orthorhombic TiNi$_2$ (#63) | r2SCAN+rVV10 | volume: 12.0 Å³ per atom
rhombohedral CsBiS$_2$ (#160) | r2SCAN | volume: 30.8 Å³ per atom
monoclinic InGa$_2$AlP$_2$As$_2$ (#8) | SevenNet-0 (machine-learned potential) | volume: 23.4 Å³ per atom
orthorhombic V$_9$TiRe$_2$ (#65) | PET-OMat-S (machine-learned potential) | volume: 13.8 Å³ per atom
trigonal BaTiNb$_2$O$_8$ (#164), -1.5% axial strain in the [11$\bar{2}$0] direction | PBEsol | volume: 16.6 Å³ per atom
trigonal ZnCd$_2$S$_3$ (#164) | PBEsol | volume: 18.4 Å³ per atom
orthorhombic Sc$_2$FeRuIn$_2$ (#38), +2.4% axial strain in the [100] direction | LDA | volume: 16.9 Å³ per atom
tetragonal CuHg$_2$InSe$_4$ (#121) | BLYP+D3(BJ) | volume: 27.4 Å³ per atom
trigonal GaB$_2$NSb$_2$ (#156) | PET-OMAD-S (machine-learned potential) | volume: 15.9 Å³ per atom
tetragonal CaMgZn$_2$Al (#119) | LDA | volume: 19.5 Å³ per atom
rhombohedral ZrV$_2$C$_2$ (#166) | HSE06 | volume: 11.6 Å³ per atom
tetragonal Ag$_2$BC$_2$ (#139) | PBEsol | volume: 12.2 Å³ per atom
orthorhombic ordered Cd$_{0.75}$Hg$_{0.25}$Te (#25) | LDA | volume: 32.7 Å³ per atom
Co2HfSi2 (I4/mmm), -3% biaxial strain in the (100) plane | PBEsol | volume: 12.5 Å³ per atom
SrCu2Te2 (P-3m1) | SevenNet-l3i5 (machine-learned potential) | volume: 26.0 Å³ per atom
η-Ti$_3$N$_2$ (#166) | GFN1-xTB (tight binding) | volume: 10.9 Å³ per atom
In7P6Sb (R3m) | PBE0+SOC | volume: 26.8 Å³ per atom
tetragonal ZrInAl$_2$ (#123) | HSE06 | volume: 18.8 Å³ per atom
cubic ZrAgZn$_4$ (#216) | PBEsol | volume: 15.5 Å³ per atom
LiZrPtGa (F-43m) | PET-OMat-S (machine-learned potential) | volume: 16.0 Å³ per atom
orthorhombic Cd$_3$Zn$_2$Se$_4$Te (#44) | SevenNet-l3i5 (machine-learned potential) | volume: 28.3 Å³ per atom
Hg3ZnS2Te2 (Pmm2) | OFR2 | volume: 28.2 Å³ per atom
cubic CaTiF$_6$ (#225), +2% axial strain in the [110] direction | r2SCAN+D3(BJ)-ATM | volume: 17.4 Å³ per atom [lab value: unstrained CaTiF6 (R-3m): volume = 16.99 Å³/atom (diffraction)]
hexagonal Hf$_2$S (#194), +0.75% equibiaxial strain in (0001) | rev-vdW-DF2 | volume: 19.3 Å³ per atom
TiGaSi (Cmcm), at 9 GPa | PBEsol | volume: 13.8 Å³ per atom
hexagonal WB$_4$ (#194) | r2SCAN | volume: 8.3 Å³ per atom
monoclinic Cu$_2$AgC$_3$N$_3$S$_3$ (#8) | PBEsol | volume: 18.1 Å³ per atom
pyrite-type ZnO$_2$ | r2SCAN+D4 | volume: 9.6 Å³ per atom
CuAu-ordered CuGaS$_2$ | OFR2 | volume: 18.3 Å³ per atom [lab value: CuGaS2 (I-42d): volume = 18.75 Å³/atom (diffraction)]
orthorhombic Ca$_2$MgTe$_2$S (#71) | WC | volume: 27.0 Å³ per atom
BaSr2Mg2As4 (C2/m) | PET-OMat-S (machine-learned potential) | volume: 28.3 Å³ per atom
monoclinic GaIn$_3$P$_3$Sb (#8) | MS-B86bl | volume: 26.9 Å³ per atom